Task: estimate the SevenNet-l3i5 (machine-learned potential) result for α-iron(III) fluoride.
Answer: volume 14.0 Å³ per atom
Experimentally, it has a volume of 12.98 Å³/atom (diffraction).

Task: estimate the vdW-DF-cx result for yttrium indium oxide [#155].
Answer: energy of formation -2.73 eV per atom

Task: estimate the vdW-DF result for tetragonal AgI [P4/nmm].
Answer: energy relative to the P63mc structure 1.17 meV/atom

Q: What does GGA-PBEsol give for V3PdCu3Mg [P4mm] (+1.2% biaxial strain in the (001) plane)?
A: The strain normal to the (001) plane is -1.649 %.

Q: What does HSE06+D3(BJ) give for elpasolite CLYC [#225] (under 6 GPa pressure)?
A: The calculated band gap is 6.22 eV.
Experiment gives Cs2LiYCl6 (Fm-3m) at ambient pressure a band gap of 7.5 eV (estimate from optical spectroscopy).

Task: estimate the DFT-LDA result for rutile vanadium dioxide [#136] (+2.25% [001]/[110] shear strain).
Answer: net moment 0.31 μB per atom

Q: What does GGA-PBEsol give for InGaAl2O6 [R3] (-1.2% uniaxial strain along [0001])?
A: The mean electron mass is 0.31 electron masses.

Q: What does MACE-MPA-0 (machine-learned potential) give for rock-salt tin selenide [#225]?
A: The energy of formation is -0.44 eV per atom.
In experiments on SnSe (SOL-B), the formation enthalpy is -22.6 kcal/mol (298 K).